Q: What does r2SCAN give for TaNF (C2/m, monoclinic)?
A: The calculated band gap is 0.49 eV.

Task: estimate the r²SCAN, with faces that PET-OMat relaxed and DFT didn't result for K2LiAlH6 (R-3m).
Answer: formation energy ΔE_f of a 5 nm nanocrystal, based on slabs optimized with a machine-learning force field alone -0.337 eV per atom

Q: What does r2SCAN give for Mo4Li5Cs3O16 (R3, rhombohedral)?
A: The atomic volume is 19.3 Å³/atom.

Q: What does r2SCAN give for niobium trifluoride (Ibam, orthorhombic)?
A: The maximum atomic magnetic moment μ_max is 0.97 μ_B, the magnetisation μ_0M is 0.00 T and the lowest energy among non-FM spin configurations, referenced to FM is -9.1 meV per magnetic atom.

Task: estimate the vdW-DF3-opt2 result for mercury(II) iodide (Cmc2_1, orthorhombic).
Answer: magnetic moment per atom 0.00 μ_B/atom

Task: estimate the PBE result for Pt3Rb2S4 (Fmmm, orthorhombic).
Answer: atomic volume 26.6 Å³/atom
Measurements on it find a volume of 25.59 Å³/atom (diffraction).

Task: estimate the PBE result for monoclinic potassium hexabromostannate.
Answer: atomic volume 36.4 Å³/atom

Task: estimate the r²SCAN+U result for V4LiO8 (Cc, monoclinic).
Answer: formation energy from the elements -2.43 eV per atom

Q: What does r2SCAN give for PtRbCs (F-43m, cubic)?
A: The crystallographic density D_x is 5.38 g/cm3 and the E_coh is 2.43 eV per atom.

Task: estimate the r2SCAN result for AlZr4As (I4mm, tetragonal).
Answer: crystallographic density D_x 6.36 g/cm3, energy relative to competing phases 77 meV per atom, E_coh 5.54 eV per atom and electronic density of states at the Fermi level N(E_F) 0.54 per eV per atom

Task: estimate the r²SCAN+U result for CrLiSiO4 (Imma, orthorhombic).
Answer: crystallographic density D_x 3.91 g/cm3 and energy relative to competing phases 54 meV per atom

Task: estimate the r2SCAN result for Ni4CoY (Pmc2_1, orthorhombic).
Answer: crystallographic density D_x 7.90 g/cm3, energy relative to competing phases 51 meV per atom, E_coh 4.79 eV per atom and electronic density of states at the Fermi level N(E_F) 0.81 per eV per atom

Task: estimate the r²SCAN+U result for calcite-type lutetium borate.
Answer: formation energy from the elements -3.41 eV per atom

Q: What does r²SCAN+rVV10 give for NaAlSe2 (I4/mcm)?
A: The atomic volume is 22.6 Å³/atom.
Experimentally, NaAlSe2 (C2/c) has a volume of 24.88 Å³/atom (diffraction).

Task: estimate the HSE06 result for Li2ZrWN4 (I-4).
Answer: calculated band gap 3.00 eV

Q: What does PBE give for IrCa3Si (Pmc2_1, orthorhombic)?
A: The magnetic moment per atom is 0.00 μ_B/atom.

Q: What does r²SCAN+rVV10 give for LuK2Te2Cl (P6_3/mmc, hexagonal)?
A: The atomic volume is 32.9 Å³/atom.

Q: What does PBEsol+DMFT at 600 K give for SnMnI4 (C2/m, monoclinic)?
A: The magnetic-ion share of the DOS at whichever edge of that gap has the smaller share is 0.0 %.

Q: What does r2SCAN give for Ce3Si (Pm-3m, cubic)?
A: The maximum atomic magnetic moment μ_max is 1.00 μ_B, the magnetisation μ_0M is 0.42 T, the absolute DOS spin polarization at E_F is 25 % and the lowest energy among non-FM spin configurations, referenced to FM is 28 meV per magnetic atom.

Task: estimate the PBE result for TaKN2 (R-3m, rhombohedral).
Answer: calculated band gap 1.14 eV
Measurements on TaKN2 (Pbca) find a band gap of 2.5 eV (powder, diffuse reflectance).

Task: estimate the HSE06 result for PdS2Cl6 (P-1, triclinic).
Answer: calculated minimum direct band gap 2.85 eV

Task: estimate the r2SCAN result for Mn3HoN3 (Cm, monoclinic) (remark: 4f moments left out).
Answer: maximum atomic magnetic moment μ_max 3.61 μ_B, magnetisation μ_0M 0.00 T and absolute DOS spin polarization at E_F 0.0 %

Q: What does PBE give for Zr5Y2O13 (P1, triclinic)?
A: The magnetic moment per atom is 0.00 μ_B/atom.

Task: estimate the HSE06 result for SnCuNaSe2 (P6_3mc, hexagonal).
Answer: magnetic moment per atom 0.00 μ_B/atom

Task: estimate the r2SCAN result for niobium iron antimonide (P6_3mc, hexagonal) (spin polarisation off).
Answer: formation energy from the elements -0.02 eV per atom

Task: estimate the r²SCANh result for AgK2F6 (I4/mmm, tetragonal).
Answer: maximum atomic magnetic moment μ_max 0.39 μ_B, magnetisation μ_0M 0.00 T and lowest energy among non-FM spin configurations, referenced to FM -2 meV per magnetic atom

Q: What does PBEsol give for K2P4O11 (C2)?
A: The atomic volume is 16.3 Å³/atom.

Q: What does r²SCAN+U give for ReVCl6 (Pnnm, orthorhombic)?
A: The crystallographic density D_x is 3.41 g/cm3.

Task: estimate the DD-RSH-CAM with spin-orbit coupling result for PaInO4 (C2/c, monoclinic).
Answer: calculated band gap 5.63 eV

Task: estimate the r2SCAN result for Ir2Rh2Ba2B (Imm2, orthorhombic).
Answer: crystallographic density D_x 10.30 g/cm3, E_coh 5.38 eV per atom and electronic density of states at the Fermi level N(E_F) 0.43 per eV per atom

Task: estimate the a fit to the RPA's screening (on r²SCAN's bands) result for vacancy-ordered double perovskite cesium hexabromotellurate (Fm-3m, cubic).
Answer: range-separation parameter 1.16 Å⁻¹

Q: What does r²SCAN+U give for ScMgO2Cl (P2/m, monoclinic)?
A: The formation energy from the elements is -3.13 eV per atom.